First-principles data

tetragonal Li5PO in P4/mmm, #123 / MS0 / heat of formation -1.14 eV atom⁻¹
Mg2AgInSe4 in I-42m / GGA-PBEsol / orientationally averaged effective hole mass (harmonic average) 0.326 m₀ / shear modulus (VRH average) 14.20 GPa / E_Hill 38.92 GPa / elastic stiffness c11 62.26 GPa / elastic stiffness c12 46.03 GPa
tetragonal CsSrH2F in P4/mmm, #123, at 1.5 gigapascals / BEEF-vdW / lowest ω_opt(Γ) (< 0 if imaginary) 65.34 cm-1
orthorhombic Mg2GaPN4 in Pmn2_1, #31 / DFT-LDA / V/N 10.9 Å^3/atom
monoclinic YInSe3 in Cm, #8 / r2SCAN+D3(BJ) / length of lattice vector a 7.177 Å / unit-cell parameter b 4.145 Å / cell length c 9.668 Å / volumetric mass density 5.088 g cm⁻³ / average distance from each atom to its closest neighbor 2.650 Å / mean nearest-neighbour distance of Se 2.649 Å
trigonal LiIrTe2 in P-3m1, #164 / HSE / V/N 21.7 Å^3/atom
orthorhombic Fe4PtNi in Cmmm, #65 / HSE (remark: without LO-TO splitting) / highest phonon wavenumber at q = 0 (without LO–TO splitting) 281 cm-1
In2WO6 in P-31m / GGA-PBEsol (remark: doubtful) / orientationally averaged effective hole mass (harmonic average) 1.087 m₀
VCoSi in F-43m / r²SCAN / V/N 13.0 Å^3/atom [observed: VCoSi (Pnma): volume = 12.23 Å³/atom (293 K, diffraction)]
tetragonal Lu4N3 in I4/mmm, #139 / SevenNet-0 (machine-learned potential) / elastic stiffness c44 65.97 GPa / ν (Hill average) 0.284 / longitudinal sound velocity vl (polycrystalline) 4.691 km/s / polycrystalline transverse sound velocity 2.575 km/s / θD from the mean sound velocity 342.0 K
chalcopyrite silver selenogallate, uniaxial strain ∥ [110]: +0.8% / optB86b-vdW / E_strain 0.228 meV per atom / tension-positive uniaxial stress 0.385 GPa
tetragonal Cu2SiO4 in I-42d, #122, under biaxial strain of +1.6% in the (001) plane / HSE03 / maximum local spin moment 0.801 Bohr magnetons / E_strain 3.290 meV per atom / mean in-plane stress σ∥ (positive = tensile) 2.962 GPa